Calculated properties

crystal & symmetry & experiment & method & result \\
\hline
YbCuAl & #189 & - & r²SCAN & plasma energy 3.6 eV; root mean square Fermi speed 0.30 ×10⁶ m/s; coupling weighted logarithmic mean phonon energy 14 meV; coupling weighted root mean square phonon energy 18 meV; lambda times mean square phonon energy 83 meV²; phonon energy below which half of lambda lies 12 meV \\
PdTe2 & P-3m1 & plasma energy 4.5 eV (roughly, in the basal plane, at a low temperature, from the optical conductivity's spectral weight, on a single crystal), electron–phonon coupling constant 0.572 (by McMillan's formula, McMillan equation) & r²SCAN & plasma energy 5.3 eV; root mean square Fermi speed 0.75 ×10⁶ m/s; states of both spins at Fermi level 0.49 per eV per atom; electron phonon coupling lambda 0.56; transport electron phonon coupling 0.59; phonon energy below which half of the transport coupling lies 10 meV \\